DFT results

We ran AM05 on AgSn<sub>2</sub>As<sub>2</sub> [R-3m] and found that its density of states within about 0.2 eV of the Fermi level is 0.354 states/eV per atom.
We ran r2SCAN+rVV10 on Al<sub>2</sub>B<sub>2</sub>N<sub>3</sub>As [Pmm2] and found that its density of states within about 0.2 eV of the Fermi level is 0.127 states/eV per atom.
When alpha′-CoFe (-3.6% biaxial strain in the (001) plane) is calculated with r²SCAN, the density of states within about 0.2 eV of the Fermi level is 0.388 states/eV per atom, the mean Fermi velocity is 6.130 10⁵ m/s, the spin polarisation near the Fermi level is -35.31 % and the largest spin moment on one atom is 2.980 μB. In experiments on unstrained CoFe (Pm-3m), the ordered moment is 2.9 μB (for Fe).
When MnBi [P63/mmc] (-0.75% biaxial strain in the (11-20) plane) is calculated with GGA-PBE, the density of states within about 0.2 eV of the Fermi level is 0.479 states/eV per atom, the mean Fermi velocity is 5.165 10⁵ m/s, the spin polarisation near the Fermi level is -5.90 %, the largest spin moment on one atom is 3.669 μB, the energy relative to the unstrained cell is 0.462 meV/atom and the mean in-plane stress, positive in tension is -0.512 GPa. Experiment gives MnBi (P63/mmc) an ordered moment of 3.9 μB (for Mn, at 5 K, by neutron diffraction, on a single crystal).
We ran GGA-PBEsol on HfTiNbN<sub>3</sub> [I4mm] (+1.5% biaxial strain in the (110) plane) and found that its density of states within about 0.2 eV of the Fermi level is 0.355 states/eV per atom, its energy relative to the unstrained cell is 8.929 meV/atom and its mean in-plane stress, positive in tension is 9.159 GPa.
When BaIn<sub>2</sub>Al<sub>2</sub> [Imm2] is calculated with LAK, the density of states within about 0.2 eV of the Fermi level is 0.234 states/eV per atom.
When Pd3AgCoIn [P3m1] is calculated with GGA-PBEsol, the density of states within about 0.2 eV of the Fermi level is 1.179 states/eV per atom, the spin polarisation near the Fermi level is -69.14 % and the largest spin moment on one atom is 1.920 μB.
When Ni<sub>4</sub>GeSi<sub>3</sub> [Pm] (+2% uniaxial strain along [010], other dimensions held) is calculated with PW91, the density of states within about 0.2 eV of the Fermi level is 0.307 states/eV per atom.
We ran GGA-PBE on rock-salt ScN [Fm-3m] (-3% biaxial strain in the (001) plane) and found that its density of states within about 0.2 eV of the Fermi level is 0.029 states/eV per atom, its energy relative to the unstrained cell is 31.72 meV/atom and its mean in-plane stress, positive in tension is -15.87 GPa.
When BAlAsSb [Pmm2] is calculated with DFT-LDA (remark: doubtful), the density of states within about 0.2 eV of the Fermi level is 0.048 states/eV per atom.
We ran r²SCAN on YHg [Pm-3m] and found that its density of states within about 0.2 eV of the Fermi level is 0.762 states/eV per atom and its mean Fermi velocity is 4.837 10⁵ m/s.
When Ba2BiNbO6 [P4/mmm] (at 4 GPa) is calculated with PW91, the density of states within about 0.2 eV of the Fermi level is 0.115 states/eV per atom.